When AuRbS<sub>2</sub> in P4/mbm is calculated with HSE06, the computed smallest direct gap is 2.57 eV and the bandgap calculated with spin–orbit coupling (SOC) is 2.15 eV.
In experiments on BaNb2O6 (C2221), the band gap is 3.77 eV (powder, diffuse reflectance) and the band gap is 3.84 eV (powder, diffuse reflectance). In experiments on BaNb2O6 (phase not stated), the density is 5.44 g/cm³. We ran HSE06 on orthorhombic BaNb<sub>2</sub>O<sub>6</sub> in C222<sub>1</sub> and found that its computed smallest direct gap is 4.64 eV, its bandgap calculated with spin–orbit coupling (SOC) is 4.58 eV, its crystal density is 5.60 g/cm^3 and its formation energy with respect to competing phases is 9 meV/atom.
When AgRbS<sub>3</sub>Zr in Cmcm is calculated with HSE06, the computed smallest direct gap is 1.63 eV.
When ScSbS3 in P21/m is calculated with HSE06, the computed smallest direct gap is 1.71 eV.
We ran HSE06 on Cl<sub>2</sub>GeLa<sub>2</sub> in P-3m1 and found that its computed smallest direct gap is 1.00 eV.
When Ca<sub>3</sub>O<sub>8</sub>P<sub>2</sub> in R-3 is calculated with r2SCAN, the computed smallest direct gap is 6.35 eV.
We ran HSE06 on O<sub>3</sub>PbRb<sub>2</sub> in Pnma and found that its computed smallest direct gap is 2.74 eV.
When FeSbTe in P2<sub>1</sub>/c is calculated with rev-vdW-DF2, the computed smallest direct gap is 0.42 eV.
Experimentally, O2Si (P42/mnm) has an optical gap of 8.75 eV (single crystal, 290 K, optical absorption threshold). When α-quartz O<sub>2</sub>Si is calculated with HSE06, the computed smallest direct gap is 8.15 eV.
When GaO<sub>3</sub>Sm in Pnma is calculated with HSE06 (remark: 4f levels left out), the computed smallest direct gap is 5.76 eV and the bandgap calculated with spin–orbit coupling (SOC) is 5.69 eV.
We ran HSE06 on AlFO<sub>4</sub>Sr<sub>3</sub> in I4/mcm and found that its computed smallest direct gap is 6.30 eV, its bandgap calculated with spin–orbit coupling (SOC) is 5.91 eV, its crystal density is 4.86 g/cm^3 and its formation energy with respect to competing phases is 2 meV/atom.
Measurements on Ge (Fd-3m) find a density of 5.35 g/cm³ (diamond cubic, given as specific gravity). When diamond-cubic Ge in Fd-3m is calculated with HSE06, the computed smallest direct gap is 0.72 eV, the crystal density is 5.26 g/cm^3 and the formation energy with respect to competing phases is -2 meV/atom.
We ran HSE06 on Sr5CaO6 in C2/m and found that its computed smallest direct gap is 4.95 eV and its bandgap calculated with spin–orbit coupling (SOC) is 4.82 eV.
We ran HSE06 on AlInO<sub>6</sub>Zn<sub>3</sub> in R3m and found that its computed smallest direct gap is 3.10 eV.
Experiment gives KSbSn (P63mc) a band gap of 0.54 eV (powder, diffuse reflectance). When KSbSn in P6<sub>3</sub>mc is calculated with HSE06+D3, the computed smallest direct gap is 1.05 eV, the bandgap calculated with spin–orbit coupling (SOC) is 0.69 eV, the crystal density is 4.53 g/cm^3 and the formation energy with respect to competing phases is -31 meV/atom.
When Bi<sub>4</sub>CdO<sub>9</sub> in P2/c is calculated with HSE06, the computed smallest direct gap is 2.49 eV.
When F<sub>7</sub>HfY in P2<sub>1</sub> is calculated with r²SCAN0, the computed smallest direct gap is 10.49 eV, the crystal density is 4.86 g/cm^3 and the formation energy with respect to competing phases is 16 meV/atom.
When CN<sub>2</sub>Zn in P4<sub>2</sub>/mmc is calculated with HSE06, the computed smallest direct gap is 4.07 eV, the crystal density is 2.23 g/cm^3 and the formation energy with respect to competing phases is 55 meV/atom.
Experiment gives NaNiO2 (C2/m) a density of 4.72 g/cm³ (monoclinic low-temperature form). When monoclinic NaNiO<sub>2</sub> is calculated with HSE06, the computed smallest direct gap is 2.66 eV, the crystal density is 4.82 g/cm^3 and the formation energy with respect to competing phases is -35 meV/atom.
When As<sub>3</sub>CsSi<sub>3</sub> in Pbam is calculated with HSE06, the computed smallest direct gap is 1.89 eV.
When Ag<sub>2</sub>In<sub>2</sub>S<sub>5</sub>Zn in C222<sub>1</sub> is calculated with HSE06, the computed smallest direct gap is 1.73 eV.
We ran HSE06+D3 on BeSnP2 in I-42d and found that its computed smallest direct gap is 1.63 eV, its crystal density is 4.16 g/cm^3 and its formation energy with respect to competing phases is 5 meV/atom.
Experiment gives CdTe0.2Se0.8 (alloy, P63mc) a band gap of 1.56 eV (film, optical absorption). We ran HSE06 on ordered CdTe<sub>0.2</sub>Se<sub>0.8</sub> in P3m1 and found that its computed smallest direct gap is 0.86 eV.
We ran HSE06 on CaO<sub>4</sub>Y<sub>2</sub> in Cmce and found that its computed smallest direct gap is 4.47 eV, its bandgap calculated with spin–orbit coupling (SOC) is 4.47 eV, its crystal density is 4.28 g/cm^3 and its formation energy with respect to competing phases is 263 meV/atom.